DFT results

AcMg2Pt [Cmcm, No. 63] | DFT (r2SCAN) | calculated band gap: 0.00 eV
Na2CrSnBr6 [P1, No. 1] | hybrid DFT (HSE06) | calculated band gap: 2.29 eV
La2AgZn [P4/mmm, No. 123] | DFT (r2SCAN) | calculated band gap: 0.00 eV
NaCoAsO4 [R-3] | hybrid DFT (HSE06) | calculated band gap: 3.64 eV
InPaI6 [C2/m, No. 12] | hybrid DFT (HSE06) | calculated band gap: 1.68 eV
open-framework Si (Si24) [Cmcm] | hybrid DFT (HSE06) | calculated band gap: 1.52 eV [measured: band gap = 1.3 eV (open-framework Si24, quasidirect)]
Ra5SiI5 [C2/m, No. 12] | r2SCAN+rVV10 | calculated band gap: 0.00 eV
BaCeMoN4 [P2_1/m, No. 11] | hybrid DFT (HSE06) | calculated band gap: 2.27 eV
RhVTe4 [Cm, No. 8] | hybrid DFT (HSE06) | calculated band gap: 0.00 eV
YAgO [Cmce] | hybrid DFT (HSE06) | calculated band gap: 0.00 eV
C5H12BaCl2O11P2 [C2/m, No. 12] | hybrid DFT (HSE06) | calculated band gap: 5.96 eV
ZrTiSi2 [P2_1/m, No. 11] | hybrid DFT (HSE06) | calculated band gap: 0.00 eV
RaSr3Co4O12 [P1] | hybrid DFT (HSE06) | calculated band gap: 2.77 eV
In7AlP8 [F-43m] | hybrid DFT (HSE06) | calculated band gap: 1.70 eV
half-Heusler ScPdSb | hybrid DFT (HSE06) | calculated band gap: 0.47 eV [measured: band gap = 0.23 eV]
γ-Cu3Sn [Fm-3m, No. 225] | DFT (r2SCAN) | calculated band gap: 0.00 eV [measured: Cu3Sn (Cmcm): band gap = 0 eV (metallic, no gap)]